First-principles data

compound; space group; system; method; highest spin magnetic moment among all atomic sites [μ_B]; measured
rutile F2Fe; P4_2/mnm, #136; -; PBE; 3.285; ordered moment = 4.05 μB (rutile, powder, for Fe, neutron diffraction)
EuMg2Sb2; P-3m1, #164; under 6 GPa; r2SCAN; 6.855; -